Computed values

Within DFT (PBEsol), TaWC₂ (C2/m) (biaxial ε∥ = -0.75%, (001) plane) is found to have a density of electronic states g(E) within roughly 0.2 eV on either side of the Fermi level of 0.348 states/eV per atom, a ΔE vs. the undeformed cell of 2.757 meV/atom and an average in-plane stress (tensile positive) of -5.469 GPa.
Li2F (P-3m1) (-0.8% uniaxial strain along [11-20]) was studied in SCAN (remark: doubtful), where its density of electronic states g(E) within roughly 0.2 eV on either side of the Fermi level equals 0.121 states/eV per atom.
Within AM05, LiOs₂CuO₆ (R32) is found to have a density of electronic states g(E) within roughly 0.2 eV on either side of the Fermi level of 0.616 states/eV per atom.
Within optB88-vdW, Bi2RuAlO6 (P4/mmm) (on the lattice of Bi2RuFeO6) is found to have a density of electronic states g(E) within roughly 0.2 eV on either side of the Fermi level of 0.414 states/eV per atom.
Within DFT (PBE), rutile tungsten dioxide is found to have a density of electronic states g(E) within roughly 0.2 eV on either side of the Fermi level of 0.279 states/eV per atom.
RhPd (P4/mmm) was studied in DFT (PBEsol), where its density of electronic states g(E) within roughly 0.2 eV on either side of the Fermi level equals 1.780 states/eV per atom and its mean Fermi speed equals 3.520 10⁵ m/s.
Within DFT (PBEsol), Ta3SiGe4 (P-43m) is found to have a density of electronic states g(E) within roughly 0.2 eV on either side of the Fermi level of 0.693 states/eV per atom.
Within DFT (PBEsol), TiVSi₂ (Pmmm) (under +2.4% shear between [100] and [010]) is found to have a density of electronic states g(E) within roughly 0.2 eV on either side of the Fermi level of 0.707 states/eV per atom and a mean Fermi speed of 3.790 10⁵ m/s.
Ti₂CN (R-3m) (biaxial ε∥ = +3%, (0001) plane) was studied in DFT (PBEsol), where its density of electronic states g(E) within roughly 0.2 eV on either side of the Fermi level equals 0.328 states/eV per atom, its mean Fermi speed equals 5.837 10⁵ m/s, its ΔE vs. the undeformed cell equals 30.53 meV/atom and its average in-plane stress (tensile positive) equals 16.46 GPa.
Ta₂HfW₂C₅ (C2/m) was studied in DFT (PBEsol), where its density of electronic states g(E) within roughly 0.2 eV on either side of the Fermi level equals 0.327 states/eV per atom.
Within DFT (r2SCAN), face-centered cubic rhodium is found to have a density of electronic states g(E) within roughly 0.2 eV on either side of the Fermi level of 1.250 states/eV per atom, a mean Fermi speed of 6.354 10⁵ m/s, a Voigt–Reuss–Hill shear modulus of 163.7 GPa, an E_VRH of 411.8 GPa, an elastic modulus C11 of 447.3 GPa and an elastic modulus C12 of 201.4 GPa. As measured, it has a shear modulus of 147 GPa (fcc), a Young's modulus of 378.54 GPa, a C11 of 413 GPa (single crystal) and a C12 of 194 GPa (single crystal).
trinickel silicide (Pm-3m) (biaxial ε∥ = -1%, (001) plane) was studied in WC (remark: doubtful), where its density of electronic states g(E) within roughly 0.2 eV on either side of the Fermi level equals 0.446 states/eV per atom.
Within AM05, ScVPt₂ (Amm2) is found to have a density of electronic states g(E) within roughly 0.2 eV on either side of the Fermi level of 0.832 states/eV per atom and a mean Fermi speed of 2.540 10⁵ m/s.
Ni3P (P63/mmc) was studied in revPBE, where its density of electronic states g(E) within roughly 0.2 eV on either side of the Fermi level equals 0.825 states/eV per atom.
MgAg₃ (Pm-3m) (fixed MgPd₃ cell) was studied in DFT (PBEsol), where its density of electronic states g(E) within roughly 0.2 eV on either side of the Fermi level equals 0.260 states/eV per atom and its mean Fermi speed equals 11.98 10⁵ m/s.
Within PBE+SOC, rhombohedral antimony (biaxial ε∥ = -1%, (0001) plane) (remark: doubtful) is found to have a density of electronic states g(E) within roughly 0.2 eV on either side of the Fermi level of 0.102 states/eV per atom.
Within DFT (PBE), Hf₄ZnSi (I422) (-1% strain applied along the [110] axis) is found to have a density of electronic states g(E) within roughly 0.2 eV on either side of the Fermi level of 1.024 states/eV per atom, a ΔE vs. the undeformed cell of 0.958 meV/atom and a σ (uniaxial, tension positive) of -1.516 GPa.
FeAl (Pm-3m) was studied in DFT (r2SCAN), where its density of electronic states g(E) within roughly 0.2 eV on either side of the Fermi level equals 1.031 states/eV per atom, its mean Fermi speed equals 3.193 10⁵ m/s, its spin polarization near the Fermi level equals -81.64 % and its maximum site-projected spin moment equals 0.866 Bohr magnetons. In the lab, it shows an ordered moment of 0 μB (for Fe).
Si₇C (P-43m) was studied in DFT (r2SCAN), where its density of electronic states g(E) within roughly 0.2 eV on either side of the Fermi level equals 0.035 states/eV per atom.
Hf2W (Fmmm) (on the lattice of Nb2W) was studied in DFT (PBEsol), where its density of electronic states g(E) within roughly 0.2 eV on either side of the Fermi level equals 1.246 states/eV per atom and its mean Fermi speed equals 4.160 10⁵ m/s.
Within DFT (PBE), AgCuAl₃ (Cm) is found to have a density of electronic states g(E) within roughly 0.2 eV on either side of the Fermi level of 0.316 states/eV per atom.
Within RPBE, WMoN (P2/m) (under +3% shear between [010] and [100]) is found to have a density of electronic states g(E) within roughly 0.2 eV on either side of the Fermi level of 0.581 states/eV per atom, a ΔE vs. the undeformed cell of 3.423 meV/atom and a shear stress τ of 2.982 GPa.
HfWS₅ (I4mm) was studied in DFT (PBE), where its density of electronic states g(E) within roughly 0.2 eV on either side of the Fermi level equals 0.486 states/eV per atom.
Within DFT (PBEsol), V₅CN₄ (R-3m) (biaxial ε∥ = -1%, (11-20) plane) is found to have a density of electronic states g(E) within roughly 0.2 eV on either side of the Fermi level of 0.716 states/eV per atom, a ΔE vs. the undeformed cell of 3.497 meV/atom and an average in-plane stress (tensile positive) of -6.674 GPa.